Computed values

Task: estimate the Boltzmann equation in PET-MAD, on a structure that the potential relaxed and DFT didn't result for lanthanum stannate (Fd3̄m) (temperature: 300).
Answer: mean lattice thermal conductivity at 300 K by the Boltzmann equation in a learned potential 6.14 W/(m K), lattice thermal conductivity in its best direction at 300 K by the Boltzmann equation in a learned potential 6.14 W/(m K), lattice thermal conductivity in its worst direction at 300 K by the Boltzmann equation in a learned potential 6.14 W/(m K), ratio of the best direction's lattice thermal conductivity to the worst's at 300 K by the Boltzmann equation in a learned potential 1.00, mean lattice thermal conductivity with one isotope of each element at 300 K by the Boltzmann equation in a learned potential 6.17 W/(m K) and mean width of the phonons, as a share of their frequency, at 300 K by the Boltzmann equation in a learned potential 2.16 %

Task: estimate the Boltzmann equation in PET-MAD, on a structure that the potential relaxed and DFT didn't result for zinc germanium nitride (I4̄2d) (temperature: 300).
Answer: mean lattice thermal conductivity at 300 K by the Boltzmann equation in a learned potential 64.11 W/(m K), lattice thermal conductivity in its best direction at 300 K by the Boltzmann equation in a learned potential 67.49 W/(m K), lattice thermal conductivity in its worst direction at 300 K by the Boltzmann equation in a learned potential 62.42 W/(m K), ratio of the best direction's lattice thermal conductivity to the worst's at 300 K by the Boltzmann equation in a learned potential 1.08, mean lattice thermal conductivity with one isotope of each element at 300 K by the Boltzmann equation in a learned potential 70.70 W/(m K) and mean width of the phonons, as a share of their frequency, at 300 K by the Boltzmann equation in a learned potential 0.61 %

Q: What does Boltzmann equation in PET-OMat, on a structure that the potential relaxed and DFT didn't give for MoZn₂CuO₄ (P3̄m1) (temperature: 300)?
A: The mean lattice thermal conductivity at 300 K by the Boltzmann equation in a learned potential is 27.28 W/(m K), the lattice thermal conductivity in its best direction at 300 K by the Boltzmann equation in a learned potential is 32.19 W/(m K), the lattice thermal conductivity in its worst direction at 300 K by the Boltzmann equation in a learned potential is 17.44 W/(m K), the ratio of the best direction's lattice thermal conductivity to the worst's at 300 K by the Boltzmann equation in a learned potential is 1.85, the mean lattice thermal conductivity with one isotope of each element at 300 K by the Boltzmann equation in a learned potential is 29.53 W/(m K) and the mean width of the phonons, as a share of their frequency, at 300 K by the Boltzmann equation in a learned potential is 0.76 %.

Q: What does Boltzmann equation in PET-MAD, on a structure that the potential relaxed and DFT didn't give for NiTiGe (F4̄3m) (temperature: 300)?
A: The mean lattice thermal conductivity at 300 K by the Boltzmann equation in a learned potential is 24.73 W/(m K), the lattice thermal conductivity in its best direction at 300 K by the Boltzmann equation in a learned potential is 24.73 W/(m K), the lattice thermal conductivity in its worst direction at 300 K by the Boltzmann equation in a learned potential is 24.73 W/(m K), the ratio of the best direction's lattice thermal conductivity to the worst's at 300 K by the Boltzmann equation in a learned potential is 1.00, the mean lattice thermal conductivity with one isotope of each element at 300 K by the Boltzmann equation in a learned potential is 28.08 W/(m K) and the mean width of the phonons, as a share of their frequency, at 300 K by the Boltzmann equation in a learned potential is 0.37 %.

Task: estimate the Boltzmann equation in PET-MAD, on a structure that the potential relaxed and DFT didn't result for Al₂MgSiN₄ (Pc) (temperature: 300).
Answer: mean lattice thermal conductivity at 300 K by the Boltzmann equation in a learned potential 93.99 W/(m K), lattice thermal conductivity in its best direction at 300 K by the Boltzmann equation in a learned potential 96.30 W/(m K), lattice thermal conductivity in its worst direction at 300 K by the Boltzmann equation in a learned potential 90.75 W/(m K), ratio of the best direction's lattice thermal conductivity to the worst's at 300 K by the Boltzmann equation in a learned potential 1.06, mean lattice thermal conductivity with one isotope of each element at 300 K by the Boltzmann equation in a learned potential 97.66 W/(m K) and mean width of the phonons, as a share of their frequency, at 300 K by the Boltzmann equation in a learned potential 0.31 %

Task: estimate the Boltzmann equation in PET-MAD, on a structure that the potential relaxed and DFT didn't result for CuTlRb₂GeTe₄ (P2₁2₁2₁) (temperature: 300).
Answer: mean lattice thermal conductivity at 300 K by the Boltzmann equation in a learned potential 0.22 W/(m K), lattice thermal conductivity in its best direction at 300 K by the Boltzmann equation in a learned potential 0.23 W/(m K), lattice thermal conductivity in its worst direction at 300 K by the Boltzmann equation in a learned potential 0.19 W/(m K), ratio of the best direction's lattice thermal conductivity to the worst's at 300 K by the Boltzmann equation in a learned potential 1.20, mean lattice thermal conductivity with one isotope of each element at 300 K by the Boltzmann equation in a learned potential 0.22 W/(m K) and mean width of the phonons, as a share of their frequency, at 300 K by the Boltzmann equation in a learned potential 7.14 %

Q: What does Boltzmann equation in PET-MAD, on a structure that the potential relaxed and DFT didn't give for ruthenium ditelluride (Pnnm) (temperature: 300, grain: 50)?
A: The mean lattice thermal conductivity at 300 K by the Boltzmann equation in a learned potential is 19.16 W/(m K), the lattice thermal conductivity in its best direction at 300 K by the Boltzmann equation in a learned potential is 21.75 W/(m K), the lattice thermal conductivity in its worst direction at 300 K by the Boltzmann equation in a learned potential is 17.74 W/(m K), the ratio of the best direction's lattice thermal conductivity to the worst's at 300 K by the Boltzmann equation in a learned potential is 1.23, the mean lattice thermal conductivity with one isotope of each element at 300 K by the Boltzmann equation in a learned potential is 21.37 W/(m K) and the mean width of the phonons, as a share of their frequency, at 300 K by the Boltzmann equation in a learned potential is 0.28 %.

Q: What does Boltzmann equation in PET-MAD, on a structure that the potential relaxed and DFT didn't give for Zn₃CdS₄ (P4̄3m) (temperature: 300)?
A: The mean lattice thermal conductivity at 300 K by the Boltzmann equation in a learned potential is 14.10 W/(m K), the lattice thermal conductivity in its best direction at 300 K by the Boltzmann equation in a learned potential is 14.10 W/(m K), the lattice thermal conductivity in its worst direction at 300 K by the Boltzmann equation in a learned potential is 14.10 W/(m K), the ratio of the best direction's lattice thermal conductivity to the worst's at 300 K by the Boltzmann equation in a learned potential is 1.00, the mean lattice thermal conductivity with one isotope of each element at 300 K by the Boltzmann equation in a learned potential is 14.92 W/(m K) and the mean width of the phonons, as a share of their frequency, at 300 K by the Boltzmann equation in a learned potential is 1.50 %.

Q: What does Boltzmann equation in PET-MAD, on a structure that the potential relaxed and DFT didn't give for LiK₂P₉ (P1) (temperature: 300)?
A: The mean lattice thermal conductivity at 300 K by the Boltzmann equation in a learned potential is 0.25 W/(m K), the mean lattice thermal conductivity with one isotope of each element at 300 K by the Boltzmann equation in a learned potential is 0.25 W/(m K), the mean width of the phonons, as a share of their frequency, at 300 K by the Boltzmann equation in a learned potential is 7.39 %, the share of the lattice thermal conductivity that is tunnelling between modes at 300 K by the Boltzmann equation in a learned potential is 60.48 %, the share of the heat-carrying phonons' scattering that is by four-phonon collisions at 300 K by the Boltzmann equation in a learned potential is 16.6 % and the free path beyond which half of the heat is carried at 300 K by the Boltzmann equation in a learned potential is 4.9 nm.

Task: estimate the Boltzmann equation in PET-MAD, on a structure that the potential relaxed and DFT didn't result for copper gallium telluride (I4̄2d) (temperature: 300).
Answer: mean lattice thermal conductivity at 300 K by the Boltzmann equation in a learned potential 12.22 W/(m K), lattice thermal conductivity in its best direction at 300 K by the Boltzmann equation in a learned potential 12.25 W/(m K), lattice thermal conductivity in its worst direction at 300 K by the Boltzmann equation in a learned potential 12.14 W/(m K), ratio of the best direction's lattice thermal conductivity to the worst's at 300 K by the Boltzmann equation in a learned potential 1.01, mean lattice thermal conductivity with one isotope of each element at 300 K by the Boltzmann equation in a learned potential 12.49 W/(m K) and mean width of the phonons, as a share of their frequency, at 300 K by the Boltzmann equation in a learned potential 1.02 %
In experiments on it, the thermal conductivity is 8 W/(m K) (polycrystal, 295 K, laser flash with Dulong-Petit heat capacity).

Q: What does Boltzmann equation in PET-OMat, on a structure that the potential relaxed and DFT didn't give for manganese carbodiimide (R3̄m) (temperature: 300) (remark: without scattering by spins)?
A: The mean lattice thermal conductivity at 300 K by the Boltzmann equation in a learned potential is 7.96 W/(m K), the lattice thermal conductivity in its best direction at 300 K by the Boltzmann equation in a learned potential is 8.37 W/(m K), the lattice thermal conductivity in its worst direction at 300 K by the Boltzmann equation in a learned potential is 7.76 W/(m K), the ratio of the best direction's lattice thermal conductivity to the worst's at 300 K by the Boltzmann equation in a learned potential is 1.08, the mean lattice thermal conductivity with one isotope of each element at 300 K by the Boltzmann equation in a learned potential is 7.97 W/(m K) and the lattice thermal conductivity along a at 300 K by the Boltzmann equation in a learned potential is 7.76 W/(m K).

Q: What does Boltzmann equation in PET-MAD, on a structure that the potential relaxed and DFT didn't give for barium magnesium tungstate (Fm3̄m) (temperature: 300)?
A: The mean lattice thermal conductivity at 300 K by the Boltzmann equation in a learned potential is 8.37 W/(m K), the lattice thermal conductivity in its best direction at 300 K by the Boltzmann equation in a learned potential is 8.37 W/(m K), the lattice thermal conductivity in its worst direction at 300 K by the Boltzmann equation in a learned potential is 8.37 W/(m K), the ratio of the best direction's lattice thermal conductivity to the worst's at 300 K by the Boltzmann equation in a learned potential is 1.00, the mean lattice thermal conductivity with one isotope of each element at 300 K by the Boltzmann equation in a learned potential is 8.48 W/(m K) and the mean width of the phonons, as a share of their frequency, at 300 K by the Boltzmann equation in a learned potential is 1.40 %.

Q: What does Boltzmann equation in PET-OMat, on a structure that the potential relaxed and DFT didn't give for Mn₃Mg₂O₈ (R3̄m) (temperature: 300)?
A: The mean lattice thermal conductivity at 300 K by the Boltzmann equation in a learned potential is 19.10 W/(m K), the lattice thermal conductivity in its best direction at 300 K by the Boltzmann equation in a learned potential is 21.91 W/(m K), the lattice thermal conductivity in its worst direction at 300 K by the Boltzmann equation in a learned potential is 13.47 W/(m K), the ratio of the best direction's lattice thermal conductivity to the worst's at 300 K by the Boltzmann equation in a learned potential is 1.63, the mean lattice thermal conductivity with one isotope of each element at 300 K by the Boltzmann equation in a learned potential is 19.20 W/(m K) and the mean width of the phonons, as a share of their frequency, at 300 K by the Boltzmann equation in a learned potential is 1.03 %.

Q: What does Boltzmann equation in PET-MAD, on a structure that the potential relaxed and DFT didn't give for AuAsTe (C2/c) (temperature: 300)?
A: The mean lattice thermal conductivity at 300 K by the Boltzmann equation in a learned potential is 2.89 W/(m K), the lattice thermal conductivity in its best direction at 300 K by the Boltzmann equation in a learned potential is 4.45 W/(m K), the lattice thermal conductivity in its worst direction at 300 K by the Boltzmann equation in a learned potential is 1.28 W/(m K), the ratio of the best direction's lattice thermal conductivity to the worst's at 300 K by the Boltzmann equation in a learned potential is 3.49, the mean lattice thermal conductivity with one isotope of each element at 300 K by the Boltzmann equation in a learned potential is 2.91 W/(m K) and the mean width of the phonons, as a share of their frequency, at 300 K by the Boltzmann equation in a learned potential is 1.07 %.

Task: estimate the Boltzmann equation in PET-MAD, on a structure that the potential relaxed and DFT didn't result for Bi₃Y₄O₆F₉ (Pc) (temperature: 300).
Answer: mean lattice thermal conductivity at 300 K by the Boltzmann equation in a learned potential 1.33 W/(m K), lattice thermal conductivity in its best direction at 300 K by the Boltzmann equation in a learned potential 1.82 W/(m K), lattice thermal conductivity in its worst direction at 300 K by the Boltzmann equation in a learned potential 1.05 W/(m K), ratio of the best direction's lattice thermal conductivity to the worst's at 300 K by the Boltzmann equation in a learned potential 1.73, mean lattice thermal conductivity with one isotope of each element at 300 K by the Boltzmann equation in a learned potential 1.34 W/(m K) and mean width of the phonons, as a share of their frequency, at 300 K by the Boltzmann equation in a learned potential 4.72 %

Q: What does Boltzmann equation in PET-MAD, on a structure that the potential relaxed and DFT didn't give for KZnAl2As3 (P42/mmc) (temperature: 300)?
A: The mean lattice thermal conductivity at 300 K by the Boltzmann equation in a learned potential is 2.95 W/(m K), the lattice thermal conductivity in its best direction at 300 K by the Boltzmann equation in a learned potential is 3.17 W/(m K), the lattice thermal conductivity in its worst direction at 300 K by the Boltzmann equation in a learned potential is 2.85 W/(m K), the ratio of the best direction's lattice thermal conductivity to the worst's at 300 K by the Boltzmann equation in a learned potential is 1.11, the mean lattice thermal conductivity with one isotope of each element at 300 K by the Boltzmann equation in a learned potential is 2.98 W/(m K) and the mean width of the phonons, as a share of their frequency, at 300 K by the Boltzmann equation in a learned potential is 1.75 %.